DFT results

formula	symmetry	system	functional	remark	result	expt.
monoclinic ordered In0.5Ga0.5N	Cm	substitutional Zn on the In site (ZnIn) (site 2 of 4), 1 in 8	DFT-HSE06	doubtful: the run may have ended in a false, metastable or unconverged electronic or spin state	theoretical largest Eg near the Fermi energy 1.464 eV; theoretical ε(lowest unoccupied) − ε(highest occupied) 0.000 eV	In0.5Ga0.5N (alloy, wurtzite, P63mc): band gap = 1.75 eV (film, 295 K, optical absorption)
monoclinic Zr6C5O	C2/m	(010)-oriented surface, 9.9 Å film	DFT-HSE06	doubtful: it includes the strain energy of another functional's geometry	surface energy γ 4.09 J m⁻²	-
cubic Pt7Cu	Fm-3m	substitutional Zn on the Cu site (ZnCu), 1 in 4	vdW-DF-cx	-	electronic density of states near the Fermi level (within about 0.4 eV) 1.117 states/eV per atom	-
monoclinic Ag2Au2Sn	Cm	-	DFT-HSE06	-	θD from elastic constants 152.1 K	-
BaCaZn	-	(110)-oriented slab, about 11 Å thick, with Sr for the outermost Ba	DFT-HSE06	-	electronic density of states near the Fermi level (within about 0.2 eV) 0.771 states/eV per atom	-
Sc3SiTe2	C2/m	(010) surface, 12.0 Å film	r2SCAN+SOC	-	work function 3.71 eV	-
monoclinic bismuth orthovanadate (BiVO4)	C2	-	DFT-HSE06	-	theoretical minimum direct energy gap 4.485 eV	-
monoclinic scandium(III) selenide (Sc2Se3)	P21/m	-	DFT-PBEsol	-	bulk modulus B 43 GPa	-
monoclinic ordered Sn0.5Ge0.5SSe	Cm	isolated sheet, 1 layer	r2SCAN+D3(BJ)	-	cleavage energy 0.30 J m⁻²	-
hexagonal PdAu3	P63/mmc	(10-10)-oriented surface, 9.8 Å film	DFT-HSE06	-	theoretical E_gap 0.00 eV	-
In3GaAl3As7	Imm2	neutral As vacancy (site 5 of 7), 28-atom cell, from the pure elements	DFT-PBEsol	-	formation enthalpy 2.67 eV	-
CdSn2Te3	I4/mmm	(100) surface, 8.8 Å film	r2SCAN+SOC	-	valence band maximum below the vacuum level 4.64 eV	-
PtO2	Pa-3	(001) surface, 4.9 Å film	DFT-r2SCAN	-	mean nearest-neighbour distance 1.890 angstrom; height difference between the highest and lowest nuclei in the film 4.410 angstrom; smallest interatomic separation 1.889 angstrom	-
tetragonal FePt3	P4/mmm	substitutional Ir on the Fe site (IrFe), 1 in 8	TASK	-	electronic density of states near the Fermi level (within about 0.4 eV) 0.766 states/eV per atom; spin polarisation in the vicinity of the Fermi level -1.15 %; cell spin magnetic moment 3.957 μ_B; largest on-site spin moment 3.705 μ_B	-
TaPd3	Pmmn	(100) surface, 4.5 Å film	rMS-RPBEl	doubtful: it includes the strain energy of another functional's geometry	surface energy γ 1.79 J m⁻²	-
Y2Cu2GeSn	P3m1	neutral Cu vacancy (7-fold site), 24-atom cell	DFT-r2SCAN	-	average displacement of first-nearest-neighbor atoms away from the defect site -0.049 angstrom; maximum host-atom displacement Δr_max 0.128 angstrom	-